Simulation summary

Task: estimate the rev-vdW-DF2 result for the nickel telluride Ni$_{3}$Te$_{4}$ (R$\bar{3}$m, #166).
Answer: volume 21.0 Å³/atom

Task: estimate the TASK result for Cu₂InBS₄ (I-4) (remark: doubtful).
Answer: hole mass (harmonic mean over directions) 1.075 m_e

Task: estimate the PBEsol result for Hg4SSe2Te (I-42m).
Answer: volume 29.4 Å³/atom

Q: What does PBEsol give for the chromium telluride Cr$_{7}$Te$_{8}$ (C2/m, #12)?
A: The formation energy is -0.03 eV/atom.

Task: estimate the r2SCAN result for the Ti-Co-Ag compound Ti$_{5}$Co$_{4}$Ag (P4/mmm, #123) (+0.5% uniaxial strain along [110]) (remark: doubtful).
Answer: net magnetic moment 0.46 μB/atom

Task: estimate the PBEsol result for the Ta-Co-Ti compound TaCo$_{4}$Ti$_{5}$ (P4/mmm, #123).
Answer: formation energy -0.33 eV/atom

Q: What does G0W0+BSE give for NaYAg2Cl6 (R3) (at 6 GPa)?
A: The binding energy of the lowest direct exciton is 0.843 eV and the refractive index at 589 nm with excitons is 1.864.

Task: estimate the optB88-vdW result for scheelite-type barium tungstate (I4$_{1}$/a, #88) (+2.25% shear strain between [001] and [110]) (remark: doubtful).
Answer: mean electron effective mass 1.55 m_e

Task: estimate the PBEsol result for ordered RbTe$_{0.75}$Se$_{0.25}$ (Pm, #6).
Answer: lowest optical phonon at the zone centre (negative if imaginary) 22.68 cm⁻¹, onset of strong absorption (10 per μm) 1.579 eV, reflectance at 589 nm 29.86 %, refractive index at 589 nm 2.263, extinction coefficient at 589 nm 1.503 and refractive index at 193 nm 1.449

Q: What does LAK give for Rh2MnGa (Fm-3m)?
A: The density of states within about 0.2 eV of the Fermi level is 0.498 states/eV per atom, the mean Fermi velocity is 3.815 10⁵ m/s, the spin polarisation near the Fermi level is 54.30 % and the largest spin moment on one atom is 3.822 μB.

Task: estimate the PBEsol+D3 result for the cesium sodium phosphide CsNa$_{2}$P (Fm$\bar{3}$m, #225).
Answer: mean electron effective mass 0.32 m_e

Task: estimate the r2SCAN result for C (C2/m) (+1% uniaxial strain along [100], other dimensions held).
Answer: mean distance to the nearest neighbour 1.530 Å, shortest distance from C to its first shell of neighbours 1.520 Å and longest distance from C to its first shell of neighbours 1.597 Å

Task: estimate the DD-RSH-CAM result for ordered In$_{0.4}$Ga$_{0.6}$P (Imm2, #44) (+1.6% biaxial strain in the (100) plane, other dimensions held).
Answer: calculated smallest direct gap 1.621 eV
When In0.4Ga0.6P (alloy, F-43m) is measured, the optical gap is 1.85 eV (approximate, 3.5-4 nm film made by ion implantation on GaP(111), optical absorption).

Task: estimate the r2SCAN result for the manganese iron magnesium nitride MnFe$_{2}$MgN (P4/mmm, #123) (+1% biaxial strain in the (001) plane) (remark: doubtful: it relaxed to a cell whose proportions differ from the given one's by over 8%).
Answer: volume 12.2 Å³/atom

Q: What does r2SCAN+D3(BJ) give for ordered In$_{0.125}$Ga$_{0.875}$Se$_{0.875}$S$_{0.125}$ (P3m1, #156) (at 6 GPa)?
A: The change in volume is -11.76 %.

Task: estimate the rVV10 result for alpha-krypton difluoride.
Answer: calculated smallest direct gap 2.705 eV

Q: What does SevenNet-0 (machine-learned potential) give for the Ta-Co compound TaCo$_{8}$ (I4/mmm, #139) (remark: without LO-TO splitting)?
A: The highest zone-center phonon frequency is 242 cm-1.

Q: What does PET-OMAD-S (machine-learned potential) give for ordered BeSn$_{0.5}$Si$_{0.5}$P$_{2}$ (I$\bar{4}$, #82) (remark: without LO-TO splitting)?
A: The highest zone-center phonon frequency is 617 cm-1.

Q: What does MGGAC give for K2CdSnI6 (R3)?
A: The mean electron effective mass is 0.38 m_e.

Task: estimate the PET-OMAD-S (machine-learned potential) result for Cd$_{6}$S$_{3}$Se$_{4}$Sn (Cm, #8) (-2% biaxial strain in the (001) plane).
Answer: volume 21.3 Å³/atom

Task: estimate the MS2 result for the Ni-Pt compound NiPt (Amm2, #38) (-0.5% uniaxial strain along [001]).
Answer: net magnetic moment 0.66 μB/atom
As measured, unstrained NiPt (disordered, Fm-3m) has a saturation moment per atom of 0.25 μB (disordered, vibrating sample magnetometer).

Task: estimate the PBEsol result for silver indium telluride (P3m1, #156).
Answer: volume 33.2 Å³/atom
Measurements on AgInTe2 (I-42d) find a volume of 33.02 Å³/atom (diffraction).

Task: estimate the MACE-MPA-0 (machine-learned potential) result for the Fe-Au-Ag compound FeAu$_{2}$Ag$_{6}$ (C2/m, #12).
Answer: bulk modulus 92 GPa

Task: estimate the PBEsol result for ordered GaP$_{0.25}$As$_{0.25}$Sb$_{0.5}$ (Amm2, #38).
Answer: lowest optical phonon at the zone centre (negative if imaginary) 42.90 cm⁻¹, reflectance at 589 nm 41.18 %, refractive index at 589 nm 4.204, extinction coefficient at 589 nm 1.228, refractive index at 193 nm 0.897 and extinction coefficient at 193 nm 2.474

Q: What does PBEsol give for Nb3WFe2 (P4/mmm)?
A: The calculated band gap is 0.00 eV.

Task: estimate the HSE06 result for the bismuth copper oxide BiCuO$_{2}$ (R$\bar{3}$m, #166).
Answer: lowest optical phonon at the zone centre (negative if imaginary) -48.97 cm⁻¹

Task: estimate the r2SCAN result for Sr3MoO6 (P21/c) (+2% biaxial strain in the (100) plane, other dimensions held).
Answer: energy relative to the unstrained cell 8.441 meV/atom and mean in-plane stress, positive in tension 4.693 GPa

Task: estimate the r2SCAN result for the calcium silver bismuth selenide Ca$_{2}$AgBiSe$_{4}$ (P2/m, #10).
Answer: volume 25.9 Å³/atom

Q: What does HSE06+BSE give for orthorhombic-I hafnium oxide (Pbca, #61) (-1% uniaxial strain along [100])?
A: The refractive index at 589 nm with excitons is 2.227.
As measured, unstrained HfO2 (phase not stated) has a refractive index of 1.95 (infrared).

Task: estimate the mBEEF result for C$_{6}$H$_{28}$N$_{6}$S$_{6}$Si$_{2}$ (P$\bar{1}$, #2) (remark: doubtful: it includes the strain energy of another functional's geometry).
Answer: formation energy -0.32 eV/atom

Q: What does r2SCAN give for the Hf-Ir compound HfIr$_{8}$ (I4/mmm, #139)?
A: The volume is 14.8 Å³/atom.

Q: What does PET-OMat-S (machine-learned potential) give for Pb$_{4}$Se$_{2}$SnTe$_{3}$ (I4mm, #107)?
A: The lowest optical phonon at the zone centre (negative if imaginary) is -37.49 cm⁻¹.